Calculations on NiAs-type MoN (space group P63/mmc) with PBEsol yield an E_form of -0.33 eV atom⁻¹. In experiments on MoN (phase not stated), the formation enthalpy is -17 kcal/mol. Calculations on a freestanding sheet of monoclinic PbSnO2 (space group #11) (2 layers) with HSE06@PBE yield an electron affinity (EA) of 2.70 eV. Calculations on monoclinic Hf3VO8 (space group #8) with r²SCAN yield an average volume per atom of 13.7 A^3/atom. Calculations on a neutral molybdenum vacancy (next to 6 S) in trigonal ordered MoS1.5Se0.5 (space group #164) (36-atom cell) with PBE+D3(BJ) (remark: doubtful: the moment doesn't fit the electron count, so bands are partly filled on this k-mesh) yield a calculated energy separation between the highest filled and lowest empty states of 0.000 eV. With LAK, we obtain for the zinc-blende aluminum nitride(110) surface (4.7 Å film) a calculated VBM–CBM gap of 2.05 eV. When bulk AlN (zinc blende, F-43m) is measured, the band gap is 5.34 eV (indirect). Calculations on a freestanding sheet of tungstenite (tungsten disulfide) (space group #194) (3 layers) with rev-vdW-DF2 yield an ionization energy of 5.45 eV. In the lab, WS2 (R3m) shows an ionisation energy of 5.74 eV (film, 1 layer). With PBEsol+D3(BJ), we obtain for the hexagonal Au2AgSn(11-20) surface (space group #187) (8.3 Å film) a work function of 4.35 eV. With PBE+D3(BJ), we obtain for a freestanding sheet of monoclinic WMo2S3Se3 (space group #8) (2 layers) a directionally averaged hole effective mass (harmonic mean) of 1.156 mₑ. Calculations on the (010) surface of WTa3O8 (space group Cmmm) (7.1 Å film) with PBE yield a density of states N(E) averaged over approximately EF ± 0.2 eV of 0.626 states/eV per atom. With HSEsol, we obtain for selenium replacing bromine in a sheet of MoAsBr (1 in 12) (remark: doubtful) an ionization energy of 6.37 eV. Calculations on orthorhombic ZrNb2C3 (space group #71) with PBE yield an average distance between Nb and its 6 nearest neighbours of 2.266 Å. With HSE06, we obtain for the alpha-mercury sulfide(10-10) surface (4.8 Å film) (remark: doubtful: a label or description may not fit the structure that was computed) a calculated minimum direct energy gap of 2.209 eV. In the lab, bulk HgS (red, P3121) shows a band gap of 2.07 eV. Calculations on a neutral sulfur self-interstitial in trigonal ordered CdS0.5Se0.5 (space group #156) (36-atom cell, from the pure elements) with MACE-MPA-0 (machine-learned potential) yield a formation energy of 1.31 eV. With PBE+D3, we obtain for a freestanding sheet of monoclinic ordered Cd0.5Zn0.5Cl2 (space group #12) (1 layer) an electron affinity (EA) of 3.75 eV. Calculations on a (010) film of WMo2 (about 9 Å thick ({110} on the underlying cubic axes)) with r²SCAN yield a work function of 4.74 eV. With PBE, we obtain for tetragonal Mn2Fe2Ni3Pt9 (space group #139) a density of states N(E) averaged over approximately EF ± 0.4 eV of 0.797 states/eV per atom, a spin polarisation of the electronic states near the Fermi level of -16.55 %, a largest on-site spin moment of 3.758 μ_B and an energy of mixing ΔE_mix (reference states: MnFeNi6 and MnFePt6, both in space group P4/mmm) of -37.31 meV/atom.